Calculated properties

La2Li3AlSn4 in P-4m2
functional: DFT (PBEsol)
volume per atom: 22.5 Å³ per atom

Ni2Cu4Al in R3m
functional: EAM (force field)
Hill shear modulus: 38.70 GPa
Young's modulus E in the Hill approximation: 102.6 GPa
C11: 170.8 GPa
C12: 71.89 GPa
C13: 51.62 GPa
C33: 191.0 GPa

hexagonal Al2CuInO4 in P-6m2, #187, under uniaxial strain of -1.5% in the [11-20] direction
functional: r2SCAN meta-GGA
remark: without LO-TO splitting
maximum zone-center phonon frequency (no LO-TO splitting): 818 1/cm

hexagonal Sb2Te in P-3m1, +1.5% uniaxial strain along [11-20]
functional: OFR2
DOS within ~0.2 eV of E_F: 0.067 states/eV per atom

orthorhombic Co4Cu3Ni5 in Pmm2, #25, at a pressure of 5 GPa
functional: r2SCAN meta-GGA
maximum distance from Co to its first-shell neighbors: 2.528 Å
ΔV/V: -2.469 %

pseudobrookite-type Al2O5Ti, under biaxial strain of -1.2% in the (001) plane
functional: rigid-ion Morse (force field)
remark: doubtful: it relaxed to a cell whose proportions differ from the given one's by over 8%
volume per atom: 10.1 Å³ per atom

rhombohedral Fe7Nb6 in R-3m, #166, at a pressure of 8 GPa
functional: DFT (PBEsol)
magnetization M: 0.44 Bohr magnetons per atom

MoAg7 in I4/mmm
functional: EAM (force field)
remark: not the ground state
Θ_D (elastic): 228.8 K

MgPb3Sn2S6 in P3m1
functional: r2SCAN meta-GGA
volume per atom: 24.4 Å³ per atom

tetragonal CdIn4MgY6 in P4/mmm, #123
functional: DFT (PBEsol)
remark: without LO-TO splitting
maximum zone-center phonon frequency (no LO-TO splitting): 232 1/cm

monoclinic AsS in C2/c, #15, at a pressure of 1.5 GPa
functional: GW (G₀W₀@r2SCAN)
calculated band-gap energy: 1.96 eV
experiment: AsS (realgar, P21/c) at ambient pressure: band gap 2.5 eV

monoclinic CdMg4O6Zn in C2, #5, under uniaxial strain of +2% in the [010] direction
functional: HSE06 hybrid DFT
m_e*: 0.30 m₀

trigonal Pt4SSe9V in P3m1, #156
functional: rev-vdW-DF2
formation energy from the elements: -0.44 eV per atom

monoclinic BiISe in P2_1/m, #11, under biaxial strain of +0.5% in the (100) plane
functional: r2SCAN+D3(BJ)
volume per atom: 36.2 Å³ per atom
experiment: unstrained BiISe (Pnma): volume 32.34 Å³/atom (293 K, diffraction)

TiPtAl2 in P4/mmm
functional: DFT-LDA
volume per atom: 14.7 Å³ per atom

orthorhombic ClSeY in Pmmn, #59, cell parameters taken from YSCl
functional: HSE06+D3
remark: doubtful
directionally averaged hole effective mass (harmonic mean): 0.618 m₀

trigonal CaNa2Se2 in P-3m1, #164
functional: PET-OMAD-S (machine-learned potential)
Hill shear modulus: 19.35 GPa
Young's modulus E in the Hill approximation: 48.71 GPa
C11: 59.81 GPa
C12: 24.50 GPa
C13: 21.79 GPa
C33: 49.16 GPa

hexagonal AuHfZn4 in P6/mmm, #191, under uniaxial strain of -2.4% in the [0001] direction
functional: OFR2
DOS within ~0.2 eV of E_F: 0.342 states/eV per atom

Zr2MnIr2NiAl2 in P-4m2
functional: MACE-MPA-0 (machine-learned potential)
formation energy from the elements: -0.67 eV per atom

CdHfRh4Zn2 in P4/mmm
functional: PET-MAD-S 1.6 (machine-learned potential)
minimum optical phonon frequency ω_min at the Γ point (imaginary modes negative): 88.49 1/cm

orthorhombic Co2NiPt2 in Imm2, #44
functional: TM
DOS within ~0.2 eV of E_F: 1.035 states/eV per atom
spin polarization around the Fermi energy: -64.47 %
highest spin magnetic moment among all atomic sites: 1.870 Bohr magnetons

orthorhombic C14H8Se2 in Pbca, #61, at a pressure of 2 GPa
functional: r2SCAN+rVV10
m_e*: 1.70 m₀

trigonal Cu2Fe3 in P-3m1, #164
functional: MACE-MPA-0 (machine-learned potential)
bulk modulus: 128 GPa

hexagonal CSi in P6_3/mmc, #194
functional: r2SCAN+rVV10
calculated band-gap energy: 1.23 eV
experiment: CSi (4H, P63mc): band gap 3.3 eV (approximate)

cubic AgLa2Si in Fm-3m, #225
functional: DFT (PBEsol)
formation energy from the elements: -0.43 eV per atom

tetragonal Ag2AlBaTe4 in I-42m, #121
functional: HISS
calculated band-gap energy: 0.00 eV

tetragonal Ba3Mg4Sr in P4/mmm, #123
functional: HSE06 hybrid DFT
calculated band-gap energy: 0.00 eV

cubic Ca6OY2 in Fm-3m, #225
functional: HSE06 hybrid DFT
volume per atom: 33.9 Å³ per atom

CoGe2 in Cmce, +1% uniaxial strain along [100]
functional: r2SCAN meta-GGA
volume per atom: 14.2 Å³ per atom

trigonal IrMoO6Ru in P3m1, #156, under biaxial strain of -2.4% in the (0001) plane
functional: MS1
magnetization M: 0.22 Bohr magnetons per atom

BaSrPt2Ga3 in Cm
functional: r2SCAN meta-GGA
average distance from the Ga site to its 6 nearest neighbors: 2.713 Å

trigonal Bi2Li3Y in P-3m1, #164
functional: DFT-LDA
DOS within ~0.2 eV of E_F: 0.089 states/eV per atom